Compound & Space group & Theory & Result & experiment \\
\hline
Sr-Cu compound SrCu3 & P-62m & r²SCAN & formation energy 0.03 eV/atom & - \\
Ta-Ir compound TaIr & Pm-3m & GGA-PBE & volume 16.6 Å³/atom & TaIr (Pmma): volume = 15.47 Å³/atom (diffraction) \\
rubidium sodium lutetium selenide (RbNaLu2Se4) & R-3m & r²SCAN+rVV10 & magnetic moment 0.00 μB/atom & - \\
zirconium nickel silicide (ZrNiSi) & Pnma & GGA-PBE & volume 15.1 Å³/atom & - \\
yttrium copper telluride (YCuTe2) & P3m1 & HSE & volume 28.6 Å³/atom & - \\
CsF5H4 & I41/a & HSE & theoretical least direct gap 9.66 eV & - \\
Cr2OBr2 & Fddd & a study of an altermagnet's splitting in HSE06 (with r²SCAN+rVV10's k-mesh correction) & mean altermagnetic splitting in HSE06 0.067 eV & - \\
nickel vanadium oxide (NiVO3) & P-1 & r²SCAN+U & density 5.32 g/cm³ & - \\
vanadium dioxide & I4/m & r²SCAN+U & volume 11.3 Å³/atom & VO2 (P21/c): volume = 9.79 Å³/atom (diffraction) \\
potassium iridium germanide (KIr2Ge2) & I4/mmm & r²SCAN & volume 19.7 Å³/atom & - \\
lithium iron osmium oxide (LiFe2OsO6) & R3 & HSE & theoretical band gap 2.17 eV & - \\
potassium indium bromide (KIn3Br4) & Pm-3m & r²SCAN+rVV10 & magnetic moment 0.00 μB/atom & - \\
Ti3SnV2S4 & P-6m2 & GGA-PBE & shear modulus 74 GPa; Young's modulus 183 GPa & - \\
cesium lithium yttrium phosphide (Cs2LiYP2) & P-4m2 & r²SCAN & volume 31.0 Å³/atom & - \\
Y-Mg-Tl compound YMgTl & P-62m & GGA-PBE & shear modulus 39 GPa; Young's modulus 94 GPa & - \\
thallium calcium bromide & Pnma & r²SCAN+rVV10 & formation energy -1.78 eV/atom & - \\
potassium cadmium phosphide (K4CdP2) & R-3m & HSE & theoretical band gap 1.47 eV & - \\
chromium dioxide & Pnma & r²SCAN & density 4.50 g/cm³; energy above competing phases 71 meV/atom; cohesive energy 5.17 eV/atom; states at Fermi level 0.19 per eV per atom & CrO2 (P42/mnm): cohesive energy = 5.16 eV per atom; CrO2 (tetragonal, P42/mnm): density = 4.89 g/cm³ (298 K) \\
lead manganese oxide (PbMnO4) & I41md & r²SCAN+U & theoretical band gap 1.18 eV & - \\
Rb2AgCl4 & I4/mmm & HSE & theoretical band gap 0.00 eV & - \\
Mg-Au-Ga compound MgAu2Ga & P63/mmc & GGA-PBE & shear modulus 34 GPa; Young's modulus 90 GPa & - \\
Rb2TeO4 & I4/mmm & r²SCAN & bulk modulus 65 GPa & - \\
cubic potassium bismuthide & - & r²SCAN & volume 39.8 Å³/atom & K3Bi (P63/mmc): volume = 45.17 Å³/atom (diffraction) \\
AsMn2RbS & I4mm & HSE & volume 25.4 Å³/atom & - \\